Calculated properties

We ran PBEsol on Ag3Cu3Sn2 in Pmm2 and found that its volume per atom is 16.1 Å^3/atom.
Measurements on unstrained PtZn (P4/mmm) find a volume of 14.40 Å³/atom (diffraction). We ran LDA on L10 PtZn (+2% (001) biaxial strain) and found that its volume per atom is 13.7 Å^3/atom.
We ran PBE+D3(BJ) on Nb2S3Te in P3m1 and found that its volume per atom is 20.2 Å^3/atom.
We ran SevenNet-0+D3(BJ) (machine-learned potential) on BiSbSe3 in R3m (R3m-ordered, unlike-pair fraction 33%) and found that its volume per atom is 27.4 Å^3/atom.
We ran PBE on NiAu in R-3m (-2% (0001) biaxial strain) and found that its volume per atom is 14.3 Å^3/atom.
In the lab, TiO2 (I41/amd) shows a volume of 11.17 Å³/atom (diffraction). We ran rev-vdW-DF2 on anatase TiO2 and found that its volume per atom is 11.5 Å^3/atom.
As measured, AlAs (F-43m) has a volume of 22.67 Å³/atom (diffraction). When WZ AlAs is calculated with PBEsol, the volume per atom is 22.9 Å^3/atom.
We ran PBE on Mg2Al5 in I4/mmm and found that its volume per atom is 18.2 Å^3/atom.
We ran LDA on ZrWSi2 in P-6m2 and found that its volume per atom is 16.7 Å^3/atom.
We ran PBEsol on CdZnS2 in P-3m1 and found that its volume per atom is 18.0 Å^3/atom.
We ran PBE on TaGe in F-43m and found that its volume per atom is 25.1 Å^3/atom.
We ran PBE on Ge3Si3N8 in Pm and found that its volume per atom is 11.7 Å^3/atom.